Fe₃Ga (space group #63)
functional: GGA-PBEsol
average volume per atom: 11.8 Å^3/atom
lab value: Fe3Ga (Pm-3m): volume = 12.67 Å³/atom (diffraction)

Li4NpO5 (space group I4/m)
functional: GGA-PBEsol
mass per unit volume: 5.901 g cm⁻³
average distance from each atom to its closest neighbor: 2.021 Å
a-axis lattice constant: 6.648 Å
unit-cell edge length c: 4.391 Å
mean separation ⟨d⟩ between lithium and its 6 closest neighbors: 2.156 Å
lab value: a = 6.698, c = 4.415 Å (298 K, powder X-ray diffraction)

Ga₂BP₃ (space group #156), neutral B monovacancy (V_B) (site 2 of 2), 48-atom cell
functional: DD-r²SCANH
remark: doubtful
total magnetization of the cell: 1 μB

Zr₂AuAg (space group #99), neutral Zr on the Ag site (Zr_Ag), 32-atom cell, from the pure elements
functional: HSE
remark: doubtful: it includes the strain energy of another functional's geometry
formation energy E_f: 1.45 eV

B11 TiAu (space group P4/nmm), Sn substituting for Ti, 1 in 16
functional: GAM
electronic density of states near the Fermi level (within about 0.4 eV): 0.595 states/eV per atom

Ruddlesden-Popper Sr₂TiO₄, As incorporated on the O sublattice (As_O) (next to 1 Ti), 1 in 20
functional: r²SCAN
a-axis lattice constant: 3.917 Å
unit-cell edge length c: 12.98 Å
average distance from the impurity site to its closest neighbour: 2.545 Å
per-atom volume change ΔV/V_0: 4.678 %

ZrFeNi₄ (space group #216), Pt incorporated on the Ni sublattice (Pt_Ni), 1 in 16
functional: PBEsol+DMFT
highest long-lived on-site d-electron moment in the paramagnetic (PM) phase: 2.647 μB
largest instantaneous d-shell moment m_inst: 2.796 μB

Pb₂SnSSe₂(010) slab (space group #44), 12.0 Å film
functional: r²SCAN
ionization energy: 4.51 eV

GdPd₂Si(001) slab (space group #62), 8.3 Å film
functional: HISS
electronic density of states near the Fermi level (within about 0.2 eV): 0.315 states/eV per atom
spin polarization around the Fermi energy: 21.47 %
largest on-site spin moment: 7.170 μB

Pb₈S₅Se₃ (space group #6), Cl incorporated on the S sublattice (Cl_S) (site 2 of 5), 1 in 10
functional: GGA-PBEsol
calculated HOMO-LUMO energy gap ΔE_HL: 0.000 eV

NbV₂C₂(11-20) slab (space group #166), 10.5 Å film
functional: vdW-DF2
remark: doubtful: it includes the strain energy of another functional's geometry
surface energy per unit area: 2.62 J/m²

Ga4Al3P7 (space group I-4m2)
functional: PET-OMat-S (machine-learned potential)
G_VRH: 48.68 GPa
aggregate Young's modulus Y (VRH): 120.8 GPa
elastic modulus C11: 151.4 GPa
elastic modulus C12: 26.99 GPa
elastic modulus C13: 55.01 GPa
elastic modulus C33: 122.8 GPa

HfVCo₄ (space group #216), neutral Co monovacancy (v_Co), 24-atom cell, from the pure elements
functional: MS-PBEl
remark: doubtful: it includes the strain energy of another functional's geometry
formation energy E_f: 2.76 eV

Pd₂AuSn₄(10-11) slab (space group #166), 3.7 Å film
functional: HSE
calculated band gap E_g: 0.00 eV

Sc₄GeTe₄(110) slab (space group #12), 3.8 Å film
functional: r²SCAN
CBM depth below vacuum: 4.17 eV

MnRe5Cd2Ge4 (space group Cmmm)
functional: GGA-PBEsol
remark: not the ground state
K_0: 172 GPa

CsMnVCl₆ (space group #149), neutral native vanadium interstitial, 27-atom cell
functional: r²SCAN
electronic density of states near the Fermi level (within about 0.4 eV): 0.328 states/eV per atom
spin polarization around the Fermi energy: 100 %
total magnetization of the cell: 26 μB
largest on-site spin moment: 4.536 μB

VTa₂NbC₄ (space group #166), W incorporated on the Nb sublattice (W_Nb), 1 in 4
functional: rev-vdW-DF2
electronic density of states near the Fermi level (within about 0.4 eV): 0.392 states/eV per atom

Co₂Cu₅(100) slab (space group #71), 6.1 Å film
functional: GGA-PBEsol
largest on-site spin moment: 1.680 μB

SnPtSSe₃ (space group #156), neutral Pt monovacancy (V_Pt), 24-atom cell
functional: rev-vdW-DF2
electronic density of states near the Fermi level (within about 0.4 eV): 0.274 states/eV per atom

Pt₇In (space group #225), Ge incorporated on the In sublattice (Ge_In), 1 in 4
functional: PET-OMAD-S (machine-learned potential)
substitution energy E_sub: 0.19 eV

MnTiO₃ (space group #62)
functional: GGA-PBEsol
remark: not the ground state
largest on-site spin moment: 3.948 μB
lab value: MnTiO3 (R-3): ordered moment = 4.6 μB (for Mn, neutron diffraction)

LiNbOsSn(110) slab (space group #216), 11.1 Å film
functional: HSE
WF: 3.83 eV

Ti₂Ga₃(110) slab (space group #83), 13.2 Å film
functional: BEEF-vdW
remark: doubtful: it includes the strain energy of another functional's geometry
surface energy per unit area: 1.92 J/m²